Simulation summary

Within HSEsol, marcasite-type OsAs2 is found to have a volume of 16.5 Å³/atom. As measured, it has a volume of 16.66 Å³/atom (298 K, diffraction).
Within HSEsol, CsCdInTe3 [C2/c] is found to have a volume of 39.6 Å³/atom. Measurements on it find a volume of 39.58 Å³/atom (293 K, diffraction).
Within RPBE, erlichmanite (OsS2) is found to have a volume of 15.4 Å³/atom. Measurements on OsS2 (Pa-3) find a volume of 14.79 Å³/atom (diffraction).
Within HSEsol, AgPd(IO3)3 [P-1] is found to have a volume of 15.4 Å³/atom. Measurements on it find a volume of 15.61 Å³/atom (173 K, diffraction).
orthorhombic perovskite NdGaO3 was studied in r²SCAN+D3, where its lattice constant a equals 5.494 Å, its lattice constant b equals 7.699 Å and its lattice constant c equals 5.422 Å. As measured, it has a = 3.851 Å (perovskite, pseudocubic one-formula cell, on the paper's own axes).
layered LiVO2 was studied in B3LYP, where its lattice constant a equals 2.945 Å and its lattice constant c equals 14.624 Å. Experiment gives LiVO2 (R-3m) a = 2.84, c = 14.7 Å (α-NaFeO2 type).
Within HSE06+D3, B1 BaSe (remark: without LO-TO splitting) is found to have a highest zone-center phonon frequency of 117 cm-1. Experimentally, it has a highest zone-centre phonon of 100 cm⁻¹ (infrared reflection TO mode).
Within r²SCANh, LaAuSb2 [P4/nmm] is found to have a lattice constant a of 4.429 Å and a lattice constant c of 10.747 Å. When LaAuSb2 (P4/nmm) is measured, a = 4.434, c = 10.472 Å (tetragonal ZrCuSi2 type, powder XRD).
karrooite (MgTi2O5) (geometry: r2SCAN) was studied in diffusion Monte Carlo, where its cohesive energy equals 6.22 eV per atom.
Within rev-vdW-DF2, A15 V3Ge [Pm-3n] is found to have a net magnetic moment of 0.00 μB/atom.
NiAs-type MnAs was studied in PBE0, where its volume equals 18.7 Å³/atom. Measurements on MnAs (Pnma) find a volume of 16.73 Å³/atom (diffraction).
Bi4Si3O12 [I-43d] was studied in vdW-DF3-opt2, where its isotropic shear modulus equals 53.2 GPa, its isotropic Young's modulus equals 126 GPa, its isotropic Poisson's ratio equals 0.188, its elastic constant C11 equals 145 GPa, its elastic constant C12 equals 28.6 GPa and its elastic constant C13 equals 28.6 GPa.
La2Zr2O7 [Fd-3m] was studied in B3LYP, where its volume equals 14.7 Å³/atom. As measured, La2Zr2O7 (Fd-3m) has a volume of 14.26 Å³/atom (diffraction).
Within optB88-vdW, V4O7 [P-1] is found to have a formation energy of -2.62 eV/atom. Experiment gives it a formation enthalpy of -631 kcal/mol (298 K).
Within optB86b-vdW, Li2O [Fm-3m] is found to have an isotropic shear modulus of 71.5 GPa, an isotropic Young's modulus of 166 GPa, an isotropic Poisson's ratio of 0.162, an elastic constant C11 of 206 GPa, an elastic constant C12 of 19.7 GPa and an elastic constant C13 of 19.7 GPa. Experiment gives Li2O (Fm-3m) a Young's modulus of 140 GPa (ceramic), a C11 of 216 GPa and a C12 of 21.5 GPa (300 K, inelastic neutron scattering).
Within HSE06+D3, BiMg2VO6 [Pnma] is found to have a computed band gap of 4.65 eV.